{"compound": "brownmillerite barium indate", "method": "HSE06@PBE", "calculated minimum direct energy gap [eV]": 2.087, "experiment": "optical gap 2.94 eV (at an unstated temperature, by diffuse reflectance spectroscopy, on a polycrystal)"}
{"compound": "cubic aluminum nitride", "space_group": "F-43m", "method": "HSE", "calculated minimum direct energy gap [eV]": 5.731, "experiment": "AlN (F-43m): smallest direct gap 5.93 eV (film, spectroscopic ellipsometry)"}
{"compound": "InGa2AlP4", "space_group": "Amm2", "system": "-3% biaxial strain in the (100) plane, other dimensions held", "method": "GW (G0W0 from PBE)", "calculated minimum direct energy gap [eV]": 1.759}
{"compound": "Cd4SiS6", "space_group": "Cc", "system": "[010]–[100] shear strain: +3.6%", "method": "HSE06+D3(BJ)", "calculated minimum direct energy gap [eV]": 2.644, "experiment": "unstrained Cd4SiS6 (monoclinic, Cc): band gap 2.75 eV"}
{"compound": "Pb2ZrSnO6", "space_group": "Amm2", "system": "-3% biaxial strain in the (100) plane", "method": "SCAN", "calculated minimum direct energy gap [eV]": 3.182}
{"compound": "ordered In0.5Al0.5P", "space_group": "Cm", "method": "HSE06@PBE", "calculated minimum direct energy gap [eV]": 2.375, "experiment": "In0.5Al0.5P (zincblende random alloy, F-43m): smallest direct gap 2.6 eV (film, low-temperature optical absorption)"}
{"compound": "ZrHfPb2O6", "space_group": "P4/mmm", "method": "HSE06@PBE", "calculated minimum direct energy gap [eV]": 3.511}
{"compound": "ordered In0.75Al0.25As", "space_group": "R3m", "method": "r2SCAN+D4", "calculated minimum direct energy gap [eV]": 0.299}
{"compound": "TiO2", "space_group": "Pnma", "method": "PBEsol0", "calculated minimum direct energy gap [eV]": 5.472, "experiment": "TiO2 (anatase, I41/amd): smallest direct gap 3.98 eV (experiment quoted from earlier work)"}
{"compound": "defect chalcopyrite mercury gallium selenide", "space_group": "I-4", "system": "biaxially strained by -1% in the (110) plane", "method": "PBE+D3(BJ)", "calculated minimum direct energy gap [eV]": 0.974, "experiment": "unstrained HgGa2Se4 (thiogallate, I-4): smallest direct gap 1.95 eV (300 K, optical)"}
{"compound": "ordered Ga0.625Al0.375Se", "space_group": "P3m1", "system": "[1-100]–[0001] shear strain: +3.38%", "method": "HSE06@PBE", "calculated minimum direct energy gap [eV]": 1.945}
{"compound": "zinc-blende cuprous chloride", "space_group": "F-43m", "system": "+2% strain along the [001] axis, no transverse cell relaxation", "method": "GW (G0W0 from PBE)", "calculated minimum direct energy gap [eV]": 1.640, "experiment": "unstrained CuCl (F-43m): band gap 3.39 eV (2 K)"}
{"compound": "hafnia (HfO2)", "space_group": "P4_2/nmc", "system": "uniaxial strain ε = +1.5% along [001]", "method": "HSE06@PBE", "calculated minimum direct energy gap [eV]": 6.586, "experiment": "unstrained HfO2 (monoclinic, P21/c): smallest direct gap 5.61 eV (powder, 300 K, diffuse reflectance)"}
{"compound": "beta-gallium(II) selenide", "space_group": "P6_3/mmc", "system": "(0001) plane strained biaxially by +1.6%, remaining dimensions unchanged", "method": "HSEsol", "calculated minimum direct energy gap [eV]": 1.296, "experiment": "unstrained GaSe (P63/mmc): smallest direct gap 1.97 eV (powder, diffuse reflectance)"}
{"compound": "Sn3Se5S", "system": "2D form, biaxial in-plane strain ε = +1%", "method": "LAK", "calculated minimum direct energy gap [eV]": 1.700}
{"compound": "aluminum antimonide (AlSb)", "system": "biaxially strained by -0.8% in the (001) plane", "method": "GGA-PBE", "calculated minimum direct energy gap [eV]": 1.557, "experiment": "unstrained AlSb (F-43m): smallest direct gap 2.22 eV (300 K, optical)"}